First-principles data

DFT-PBE predicts that LaIrSi3 (I4mm) has an atomic volume of 18.3 Å^3/atom. Experimentally, LaIrSi3 (I4mm) has a volume of 18.04 Å³/atom (diffraction).
MACE-MPA-0 (machine-learned potential) predicts that Ca2AgO6I (Fm-3m) has an atomic volume of 14.0 Å^3/atom.